Computed values

According to r²SCAN+rVV10, iron silicide (FeSi2) (No. 64) has a computed band gap of 0.97 eV. When it is measured, the band gap is 0.81 eV (beta (orthorhombic), single crystal, 4 K, optical transmission). According to SevenNet-0 (machine-learned potential), magnesium chromium oxide (MgCrO3) (No. 63) has a shear modulus (Hill average) of 21.17 GPa, a Young's modulus (Hill average) of 59.09 GPa, a Poisson's ratio (Hill average) of 0.396, a longitudinal speed of sound in a polycrystal of 6.553 km/s, a transverse speed of sound in a polycrystal of 2.720 km/s and an elastic Debye temperature of 376.3 K. According to HSE06+D3(BJ), C8H14O4 (P1) (at 0.5 GPa) (remark: doubtful) has an electron effective mass of 5.25 electron masses. At the PET-OMat-S (machine-learned potential) level, Y2Co8SiGe (No. 71) shows a formation energy of -0.30 eV per atom. According to rev-vdW-DF2, AlCl3 (P21/c) (at 8 GPa) has a hole mass (harmonic mean over directions) of 1.255 m_e. At the GW (G₀W₀@r²SCAN) level, CuNCO (No. 63) shows a computed band gap of 2.88 eV. At the rVV10 level, C16H11ClO (P1) (+1% biaxial strain in the (001) plane, other dimensions held) (remark: doubtful) shows an electron effective mass of 6.46 electron masses. According to DFT-PBEsol, calcite-type InBO3 (under uniaxial strain of -2% in the [1-100] direction) has a volume of 10.4 Å³ per atom. Measurements on unstrained InBO3 (R-3c) find a volume of 10.36 Å³/atom (296 K, diffraction). According to DFT-r2SCAN, the Mo-Cr-W compound MoCrW (No. 115) has a formation energy of 0.42 eV per atom. At the DFT (LDA) level, calcium nickel nitride (Ca2NiN2) (No. 12) (remark: doubtful: it includes the strain energy of another functional's geometry) shows a formation energy of -0.92 eV per atom. According to PET-OMat-S (machine-learned potential), the Cu-Ni-Sn compound Cu5NiSn2 (No. 160) has a volume of 14.2 Å³ per atom. According to r²SCAN+rVV10, Zr2Pt2Se5Te3 (Pm) (+1.6% uniaxial strain along [100], other dimensions held) has a density of states within about 0.4 eV of the Fermi level of 0.226 states/eV per atom, an energy relative to the unstrained cell of 1.773 meV/atom and a uniaxial stress, positive in tension of 1.437 GPa.